We ran PBE on ordered Na0.75Li0.25F (Pm-3m) and found that its volume is 12.0 Å³/atom.
When BiSb3Se6 (Cm) is calculated with MACE-MPA-0+D3(BJ) (machine-learned potential), the volume is 26.7 Å³/atom.
When RuSi2 (Fm-3m) is calculated with PBEsol, the volume is 14.9 Å³/atom.
We ran PBE on SnPb3S4 (Pm-3m) and found that its volume is 26.7 Å³/atom.
When TiOCl (Pmmn) is calculated with r2SCAN+D3(BJ), the volume is 16.1 Å³/atom. In experiments on TiOCl (Pmmn), the volume is 17.06 Å³/atom (diffraction).
When AuAgLi4F10 (Amm2) is calculated with PBE+D3(BJ) (remark: doubtful: it relaxed to a cell whose proportions differ from the given one's by over 8%), the volume is 13.4 Å³/atom.
When BeZn2S2Se (P3m1) is calculated with PET-OMat-S (machine-learned potential), the volume is 19.4 Å³/atom.
We ran r2SCAN on ZrPdSn (F-43m) and found that its volume is 21.4 Å³/atom. Experimentally, ZrPdSn (F-43m) has a volume of 21.05 Å³/atom (diffraction).